* barium scandium tantalum oxide Ba₂ScTaO₆ (space group P4/mmm), P4/mmm chemical order, 67% hetero-pairs: MACE-MPA-0+D3(BJ) (machine-learned potential) volume 14.2 A^3/atom
* Pd5SiSn (space group R3m): PBE volume 16.8 A^3/atom
* barium strontium titanium oxide Ba₂SrTi₃O₉ (space group P4mm): PBE lattice parameter along the a axis 3.973 Å, unit-cell edge length c 12.34 Å, density 5.542 g cm⁻³, mean nearest-neighbour distance 2.085 Å, shortest Sr–X distance (X in the first shell) 2.696 Å, longest Sr bond length in the first coordination shell 2.909 Å
* intermetallic FeCoNi (space group P3m1), +1% (0001) biaxial strain: MEAM (force field) ΔE vs. the undeformed cell 2.382 meV atom⁻¹, mean in-plane stress (negative in compression) 3.301 GPa
* alpha-quartz silica: LDA volume 11.8 A^3/atom; vs experiment: volume 12.62 Å³/atom (diffraction)
* AgGaTe2 (space group I-42d): PBEsol+D3(BJ) calculated Eg 0.41 eV; vs experiment: band gap 1.32 eV (chalcopyrite, 298 K, direct)
* Mo₄Cr₂CN (space group P3̄m1), in the unit cell of Ti₄Cr₂CN: PBE (remark: doubtful) DOS near EF (about ±0.2 eV) 0.904 states/eV per atom
* GeTe (germanium telluride), ultrathin sheet, isotropic in-plane strain of -1%: PBEsol calculated direct gap Eg,dir 0.600 eV
* In₂GaSe₂S (space group Cm), +2.4% (100) biaxial strain: PET-OMat-S+D3(BJ) (machine-learned potential) volume 27.7 A^3/atom
* Ag₂TeO₃ (silver tellurite) (space group C2/m): PBE volume 20.4 A^3/atom; vs experiment: Ag2TeO3 (P21/c): volume 15.13 Å³/atom (diffraction)
* lead hafnium titanium oxide Pb₂HfTiO₆ (space group I4mm), P = 7.5 GPa: r2SCAN orientationally averaged effective hole mass (harmonic average) 0.496 m₀
* Li₂Ta₂P₃Cl₃ (space group Amm2): PBE formation energy per atom -0.59 eV per atom
* ZrSSe, ultrathin sheet: LDA calculated Eg 0.52 eV
* yttrium scandium indium nitride YSc₂InN₄ (space group Cccm): PET-MAD-S 1.6+D3(BJ) (machine-learned potential) volume 12.4 A^3/atom
* ZrGeO₄ (zirconium germanate) (space group Pmn2₁), +1.5% (100) biaxial strain: r2SCAN orientationally averaged effective hole mass (harmonic average) 1.886 m₀, ΔE vs. the undeformed cell 5.323 meV atom⁻¹, mean in-plane stress (negative in compression) 5.379 GPa
* intermetallic Li₂Ag (space group P6/mmm): PBEsol bulk modulus 37 GPa
* ordered Na₀.₅Li₀.₅S (space group P3m1), +1.5% (0001) biaxial strain: PET-OMat-S (machine-learned potential) volume 20.2 A^3/atom
* Hf4CoCu (space group C2/m): MACE-MPA-0 (machine-learned potential) volume 18.3 A^3/atom
* TiSiO4 (space group Cmmm), -0.5% biaxial strain in the (001) plane: r2SCAN electron effective mass m* 0.93 m₀
* ordered Sn₀.₅Ge₀.₅ (space group P6₃mc), +1.6% axial strain in the [112̄0] direction: PBE (remark: without LO-TO splitting) highest Γ-point phonon frequency 220 cm⁻¹
* tetragonal LaC2 (space group I4/mmm), at 4 GPa: SevenNet-0 (machine-learned potential) (remark: without LO-TO splitting) highest Γ-point phonon frequency 1673 cm⁻¹
* Na₂AlInSi₄O₁₂ (space group C2): PBE electron effective mass m* 0.44 m₀
* ordered Sn₀.₂₅Si₀.₇₅ (space group P4̄m2): PET-MAD-S 1.6 (machine-learned potential) elastic stiffness constant C44 52.08 GPa, VRH Poisson's ratio 0.259, Vickers hardness HV from an empirical formula 6.276 GPa, polycrystalline longitudinal elastic wave velocity vl 5.967 km s⁻¹, transverse sound velocity vt of the polycrystalline aggregate 3.404 km s⁻¹, ΘD (elastic) 393.3 K
* iridium nickel silicide IrNiSi₂ (space group Pm): r2SCAN DOS near EF (about ±0.4 eV) 0.259 states/eV per atom
* ordered PbS₀.₅Se₀.₅ (space group R3m): PBE electron effective mass m* 0.44 m₀
* TiBiFe2O6 (space group R3): SCAN (remark: not the ground state) net magnetic moment μ 0.90 μB per atom
* niobium indium carbide Nb₄InC₃ (space group P6₃/mmc), -0.8% axial strain in the [0001] direction: PBEsol average strain perpendicular to the loading direction 0.180 %
* ordered WSe₁.₇₅Te₀.₂₅ (space group P3m1), +2% (0001) biaxial strain: PBE+D3(BJ) volume 21.0 A^3/atom
* gallium antimonide-I, +3% axial strain in the [001] direction: PBEsol volume 28.9 A^3/atom
* InAlN2 (space group P3m1), -0.5% uniaxial strain along [0001]: HSE06@PBE calculated Eg 2.10 eV; vs experiment: Al0.5In0.5N (alloy, wurtzite, P63mc): optical gap 2.56 eV (film, sputtered on sapphire, degenerate n-type 10^20-10^21 cm-3, Burstein-Moss shifted)
* indium aluminum tin arsenide InAlSn₄As₂ (space group P6̄m2): SevenNet-0 (machine-learned potential) minimum optical phonon frequency ω_min at the Γ point (imaginary modes negative) 29.63 cm⁻¹
* NbTaC2 (space group P4/mmm): r2SCAN bulk modulus 325 GPa